Computed values

We ran r2SCAN+rVV10 on Y₂PBr₂ [P3̄m1] and found that its density is 4.54 g cm⁻³, its formation energy with respect to competing phases is -86 meV/atom, its cohesive energy is 5.07 eV atom⁻¹ and its DOS at E_F is 0.25 per eV per atom.
When Cu₃BSe₄ [I4̄2m] is calculated with HSEsol, the highest magnetic moment on any atom is 0.10 μB and the magnetic polarization J is 0.05 T.
When RaCoCrO4 [Cc] is calculated with r2SCAN, the average volume per atom is 16.3 A^3/atom.
We ran r2SCAN on LiAuCl2 [P42/mcm] and found that its computed minimum vertical gap between the valence and conduction bands is 2.97 eV.
When MnNi6GeTe [Amm2] is calculated with r2SCAN+rVV10, the net spin moment is 0.01 Bohr magnetons per atom.
We ran r2SCAN on Ti₂BiKO₆ [Pmm2] and found that its density is 5.58 g cm⁻³, its formation energy with respect to competing phases is -22 meV/atom and its cohesive energy is 5.64 eV atom⁻¹. Experiment gives K0.5Bi0.5TiO3 (alloy, tetragonal, P4mm) a density of 5.77 g/cm³ (ceramic, 298 K, X-ray density, powder XRD Rietveld).
We ran HSE06 on Nb₂SrBa₃O₉ [P3̄m1] and found that its computed minimum vertical gap between the valence and conduction bands is 4.51 eV.
When NaNiH3 [Pm-3m] is calculated with HSE06, the HSE06 band gap is 2.17 eV.
We ran r2SCAN on AuRb₂CsF₄ [P3̄m1] and found that its average volume per atom is 24.9 A^3/atom.
When RhAgSe₂ [R3̄m] is calculated with r2SCAN, the average volume per atom is 19.4 A^3/atom.
When CuLi₅S₃ [Amm2] is calculated with HSE06, the net spin moment is 0.00 Bohr magnetons per atom.
We ran r2SCAN on LiOsIF5 [P-1] and found that its average volume per atom is 18.4 A^3/atom.
We ran r2SCAN on ZnLuSi [P6₃/mmc] and found that its density is 8.13 g cm⁻³, its formation energy with respect to competing phases is -40 meV/atom, its cohesive energy is 4.12 eV atom⁻¹ and its DOS at E_F is 0.24 per eV per atom.
We ran r2SCAN on Fe₃TlTe₃ [P2₁/m] and found that its average volume per atom is 24.4 A^3/atom. Measurements on Fe3TlTe3 (P63/m) find a volume of 22.84 Å³/atom (diffraction).
We ran PBE on Li₃BSe₃ [P6₃/m] and found that its density is 2.54 g cm⁻³, its formation energy with respect to competing phases is 3 meV/atom and its cohesive energy is 3.56 eV atom⁻¹.
When Ga₂Ni₂VTi [P6₃/mmc] is calculated with PBE, the density is 7.33 g cm⁻³, the formation energy with respect to competing phases is 48 meV/atom, the cohesive energy is 4.63 eV atom⁻¹ and the DOS at E_F is 0.71 per eV per atom.
When PbBiO2Br [P4/mmm] is calculated with HSE06, the computed bandgap is 1.74 eV. Experiment gives PbBiO2Br (alloy, I4/mmm) a band gap of 2.47 eV (optical absorption edge).
When OsSi2P4 [Cmc21] (start: r²SCAN) is calculated with G₀W₀@r2SCAN, the minimum over k of E_c(k) − E_v(k) in r2SCAN-based G0W0 is 1.68 eV and the ΔE_g (direct minus fundamental, G0W0 from r²SCAN) is 0.09 eV.
We ran r2SCAN on V₅C₄ [I4/m] and found that its G-modulus is 167 GPa and its modulus of elasticity in tension is 408 GPa.
We ran HSE06 with spin-orbit coupling on Bi₂RbF₇ [Cmm2] and found that its offset of the lowest direct bandgap above the fundamental bandgap (HSE06 hybrid functional with spin–orbit interaction) is 0.09 eV and its spin–orbit lowering of the HSE06 gap E_g is 0.61 eV.
When SrCuSb [P63/mmc] is calculated with r2SCAN, the average volume per atom is 26.1 A^3/atom.
We ran PBE on W₂Ho₃B₁₀ [P2/m] and found that its G-modulus is 177 GPa and its modulus of elasticity in tension is 414 GPa.
When SnIrGd [P6̄2m] is calculated with r2SCAN+rVV10, the heat of formation is -0.89 eV atom⁻¹.
We ran r2SCAN on Rb2PaTaSe6 [P63mc] and found that its heat of formation is -1.34 eV atom⁻¹.
When NaUO₅B [P6₃/mmc] is calculated with r2SCAN, the net spin moment is 0.00 Bohr magnetons per atom.
When CaFe2O4-type AlNaGeO₄ is calculated with r2SCAN, the net spin moment is 0.00 Bohr magnetons per atom.
When CrTaF7 [Imma] is calculated with r2SCAN+rVV10, the computed minimum vertical gap between the valence and conduction bands is 0.95 eV.
We ran PBE on Y4Ir7Si6 [Im-3m] and found that its heat of formation is -1.01 eV atom⁻¹.
We ran r2SCAN on Sn₃Mg₃K₂O₁₀ [C2/m] (spin-restricted) and found that its density is 4.22 g cm⁻³ and its cohesive energy is 4.64 eV atom⁻¹.
When Sn₂Pd₃NiGd₂ [Pn3̄m] is calculated with r2SCAN, the density is 10.14 g cm⁻³, the formation energy with respect to competing phases is 86 meV/atom, the cohesive energy is 4.64 eV atom⁻¹ and the DOS at E_F is 0.57 per eV per atom.
When NiLu₂BaO₅ [Pnma] is calculated with r2SCAN+U, the heat of formation is -3.12 eV atom⁻¹.
We ran optB86b-vdW on HSi₂O₃Cl [R3] and found that its net spin moment is 0.00 Bohr magnetons per atom.